formula  symmetry  theory  remark  volume [Å³/atom]  experimental value
Hf3 S2 Se5 Ta1 Te1  Pm  HSE06+D3(BJ)  -  23  -
Al1 Ga1 In1 Te3  Cm  rev-vdW-DF2  -  33  -
lithium selenate  P4<sub>1</sub>22  MACE-MPA-0+D3(BJ) (machine-learned potential)  -  10  Li2SeO4 (R-3): volume = 12.41 Å³/atom (diffraction)
TaCo2Al  Fm-3m  r2SCAN meta-GGA  -  13  -
BaMg5Ga2  Immm  r2SCAN+SOC  -  25  -
K2AuBr4  P4/mmm  vdW-DF3-opt1  -  32  -
CaPtH4  Immm  r2SCAN+rVV10+SOC  -  11  -
Al1 Hf2 Ru4 Ti1  Pmmm  r2SCAN meta-GGA  -  15  -
Ag1 As1 Bi1 Cu1 Sr2  Cm  r2SCAN meta-GGA  -  26  -
Ba1 Hg2  Imma  MACE-MPA-0 (machine-learned potential)  -  33  -
orthorhombic perovskite neodymium scandate  -  rigid-ion Morse (force field)  -  13  volume = 12.91 Å³/atom (diffraction)
Nb4 Tl1 V1  Amm2  DFT (PBEsol)  -  17  -
In1 N2 Sb1 Ti4  P-6m2  r2SCAN meta-GGA  -  15  -
Sr2In2Al  C2/m  DFT (PBEsol)  -  30  -
Au1 Li1 S2  C2/m  HSE06 hybrid DFT  -  19  -
Al1 S2 Sn1  I4/mcm  r2SCAN+SOC  -  24  -
DyHg  Pm-3m  r2SCAN meta-GGA  -  26  volume = 24.84 Å³/atom (diffraction)
Cu6 Mn1 Pt2  C2/m  r2SCAN meta-GGA  not the ground state  13  -
Au1 Ge1 Rh1 S3 Se1  C2/m  MACE-MPA-0 (machine-learned potential)  -  20  -
lithium aluminum disulfide  I-42d  HSE06 hybrid DFT  -  20  -
As1 Ba1 F1 Mg1  P4/nmm  SevenNet-l3i5+D3(BJ) (machine-learned potential)  -  23  -
Cd3HgSe3S  Amm2  DFT (PBEsol)  -  28  -
Ca7 O4 Pb1 Po4  I-42m  DFT (PBEsol)  -  24  -
C1 Ge2 Si2 Sn3  Cm  GFN1-xTB (tight binding)  -  22  -
Ag12 Ge1 O16 S2 Sn1  I-4m2  MACE-MPA-0 (machine-learned potential)  -  15  -
barium zincate  P3<sub>1</sub>21  r2SCAN meta-GGA  -  17  volume = 17.00 Å³/atom (diffraction)
CrPtNi6  Fmmm  DFT (PBEsol)  -  11  -
S1 Si1 Te1  C2  PBEsol+D3  -  29  -
As1 O12 Sb3 Sc4  R3m  MACE-MPA-0+D3(BJ) (machine-learned potential)  -  15  -
Ag2 Si1 Te4 Zn1  Fmm2  SevenNet-l3i5 (machine-learned potential)  -  31  -
Fe1 S6 Ta2  Cm  rVV10  -  19  -
P1 S1 Sb2 Sc4  Cmmm  HSE06 hybrid DFT  -  22  -